When LiTiAl2 [I4/mmm, #139] is calculated with r2SCAN, the maximum atomic magnetic moment μ_max is 0.69 μ_B, the spontaneous magnetization is 0.00 T, the unsigned degree of spin polarisation at EF is 0.0 % and the energy advantage of parallel spin alignment over the best alternative arrangement is -13 meV per magnetic atom.
When KYbAu2Sb2 [P-3m1, #164] is calculated with r2SCAN+rVV10 (remark: the magnetic order is undecided), the maximum atomic magnetic moment μ_max is 0.34 μ_B, the spontaneous magnetization is 0.03 T and the unsigned degree of spin polarisation at EF is 81 %.
When BaRuC [P42/mmc, #131] is calculated with r2SCAN+rVV10 (remark: the magnetic order is undecided), the maximum atomic magnetic moment μ_max is 0.15 μ_B, the spontaneous magnetization is 0.05 T, the unsigned degree of spin polarisation at EF is 16 % and the energy advantage of parallel spin alignment over the best alternative arrangement is 3.5 meV per magnetic atom.
When Re2BeAlSi2 [P4mm, #99] is calculated with r2SCAN (remark: the magnetic order is undecided), the maximum atomic magnetic moment μ_max is 0.21 μ_B, the spontaneous magnetization is 0.07 T, the unsigned degree of spin polarisation at EF is 23 % and the energy advantage of parallel spin alignment over the best alternative arrangement is 0.6 meV per magnetic atom.
We ran r2SCAN on Sc2CuH [I-4m2] and found that its maximum atomic magnetic moment μ_max is 0.07 μ_B, its spontaneous magnetization is 0.08 T, its unsigned degree of spin polarisation at EF is 18 % and its energy advantage of parallel spin alignment over the best alternative arrangement is 6 meV per magnetic atom.
When LiGdS2 [R-3m] is calculated with r2SCAN, the maximum atomic magnetic moment μ_max is 6.96 μ_B, the spontaneous magnetization is 0.00 T and the energy advantage of parallel spin alignment over the best alternative arrangement is -2 meV per magnetic atom.
When Ba2TcO4(CN) [Cm, #8] is calculated with r2SCAN+rVV10, the maximum atomic magnetic moment μ_max is 0.80 μ_B, the spontaneous magnetization is 0.00 T and the energy advantage of parallel spin alignment over the best alternative arrangement is -150 meV per magnetic atom.
When PaUCo2 [Pmma, #51] is calculated with r2SCAN (remark: the magnetic order is undecided), the maximum atomic magnetic moment μ_max is 1.79 μ_B, the spontaneous magnetization is 0.32 T, the unsigned degree of spin polarisation at EF is 36 % and the energy advantage of parallel spin alignment over the best alternative arrangement is 0.0 meV per magnetic atom.
When Ti2Fe3Sb2 [R3m, #160] is calculated with r2SCAN, the maximum atomic magnetic moment μ_max is 1.53 μ_B, the spontaneous magnetization is 0.00 T, the unsigned degree of spin polarisation at EF is 0.0 % and the energy advantage of parallel spin alignment over the best alternative arrangement is -37 meV per magnetic atom.
When FeMo2S4 [C2/c] is calculated with r2SCAN, the maximum atomic magnetic moment μ_max is 3.18 μ_B, the spontaneous magnetization is 0.00 T and the energy advantage of parallel spin alignment over the best alternative arrangement is -102 meV per magnetic atom. In experiments on FeMo2S4 (Cc), the ordered moment is 3.16 μB (for Fe, at a low temperature, by neutron diffraction, on a powder).
We ran HSE06 on Ti2CuAl [P4/mmm, #123] and found that its maximum atomic magnetic moment μ_max is 0.77 μ_B and its spontaneous magnetization is 0.38 T.
We ran r2SCAN on CsRuPt3P2 [Amm2] (remark: the magnetic order is undecided) and found that its maximum atomic magnetic moment μ_max is 0.63 μ_B, its spontaneous magnetization is 0.00 T, its unsigned degree of spin polarisation at EF is 0.0 % and its energy advantage of parallel spin alignment over the best alternative arrangement is -4 meV per magnetic atom.
When Mn2ON [P4/mmm] is calculated with r2SCAN, the maximum atomic magnetic moment μ_max is 3.92 μ_B, the spontaneous magnetization is 0.00 T, the unsigned degree of spin polarisation at EF is 0.0 % and the energy advantage of parallel spin alignment over the best alternative arrangement is -98 meV per magnetic atom.
We ran r2SCAN on Heusler GdAg2In and found that its maximum atomic magnetic moment μ_max is 7.13 μ_B, its spontaneous magnetization is 0.00 T, its unsigned degree of spin polarisation at EF is 0.0 % and its energy advantage of parallel spin alignment over the best alternative arrangement is -14 meV per magnetic atom.
We ran r2SCAN+U on Li2CdMnF6 [R3, #146] (remark: the magnetic order is undecided) and found that its maximum atomic magnetic moment μ_max is 4.24 μ_B, its spontaneous magnetization is 0.52 T and its energy advantage of parallel spin alignment over the best alternative arrangement is 0.0 meV per magnetic atom.
When K2MnP2 [Ibam, #72] is calculated with r2SCAN (remark: the magnetic order is undecided), the maximum atomic magnetic moment μ_max is 3.07 μ_B, the spontaneous magnetization is 0.25 T, the unsigned degree of spin polarisation at EF is 100 % and the energy advantage of parallel spin alignment over the best alternative arrangement is 3 meV per magnetic atom.